With HSE03, we obtain for Mg4SnSiO8 (P3m1) (+2% uniaxial strain along [1-100]) a calculated minimum direct band gap of 4.487 eV. With r²SCAN, we obtain for triclinic Li$_{4}$In$_{2}$Al$_{2}$Se$_{3}$S$_{5}$ (P1) ((100) plane strained biaxially by +0.5%) a calculated minimum direct band gap of 3.108 eV. With B3LYP, we obtain for orthorhombic Se (Pnnm) a calculated minimum direct band gap of 2.610 eV. In experiments on Se (P3221), the smallest direct gap is 1.95 eV (at an unstated temperature). Calculations on SrNiSeO6 (P312) with DD-RSH-CAM yield a calculated minimum direct band gap of 4.312 eV.